First-principles data

LDA gives VNbO<sub>4</sub> in I-4m2 a magnetic moment per atom of 0.30 μ_B/atom.

rev-vdW-DF2 predicts that Si<sub>7</sub>C<sub>6</sub>Ge in R3m (at 8 GPa) has a cell parameter a of 3.030 Å, a unit-cell edge length c of 59.20 Å, a density of 3.613 g cm⁻³, an average nearest-neighbor distance ⟨d<sub>NN</sub>⟩ of 1.904 Å, a shortest center-to-vertex distance in the Si coordination polyhedron of 1.856 Å and a longest Si–neighbour distance in the first coordination sphere of 1.895 Å.

PBE gives MgFe<sub>6</sub>Ge<sub>6</sub> in P6/mmm a highest spin moment of any atom of 1.670 μB. As measured, it has an ordered moment of 1.59 μB (for Fe, powder neutron diffraction).

PBEsol predicts that GaAlNAs in Pmm2 has a ΔE<sub>f</sub> of -0.36 eV atom⁻¹.

r²SCAN gives Fe2PtPd in P4/mmm (-2% biaxial strain in the (100) plane) a near-Fermi-level density of states (DOS, window half-width ≈ 0.2 eV) of 0.558 states/eV per atom, a mean Fermi speed of 4.692 10⁵ m/s, a near-E<sub>F</sub> spin polarization of -57.05 % and a highest spin moment of any atom of 3.171 μB.

GLLB-SC gives TlAlH4 in I4/mcm (+4.5% biaxial strain in the (001) plane) a calculated VBM–CBM gap of 1.76 eV.

PBEsol predicts that CdZnW2O8 in P2 (-1.5% biaxial strain in the (100) plane) has a calculated lowest direct band-gap energy E<sub>dir</sub> of 2.976 eV.

PBE predicts that Au<sub>2</sub>NiAg in F-43m has a ΔE<sub>f</sub> of 0.12 eV atom⁻¹.

SevenNet-0 (machine-learned potential) predicts that SrMg<sub>2</sub>CO in P3m1 (-1.6% (10-10) biaxial strain) has an E(ε) − E(0) of 2.601 meV per atom and an avg. in-plane stress (+ = tension) of -1.696 GPa.

PBE gives SiGe<sub>2</sub>C in P3m1 (remark: doubtful: it includes the strain energy of another functional's geometry) a ΔE<sub>f</sub> of 0.67 eV atom⁻¹.

PBEsol gives LaBN2 in P-1 (+3% biaxial strain in the (010) plane) a cell parameter a of 6.748 Å, a b-axis length of 6.805 Å, a unit-cell edge length c of 7.988 Å, a density of 5.759 g cm⁻³, an average nearest-neighbor distance ⟨d<sub>NN</sub>⟩ of 1.716 Å and a shortest center-to-vertex distance in the La coordination polyhedron of 2.408 Å. As measured, LaBN2 (P-1) has a = 6.613, b = 6.87, c = 7.798 Å (diffraction, on the paper's own axes).

PBE predicts that CaRh<sub>2</sub> in Fd-3m (at 2.5 GPa) has a volume per atom of 17.7 Å³/atom.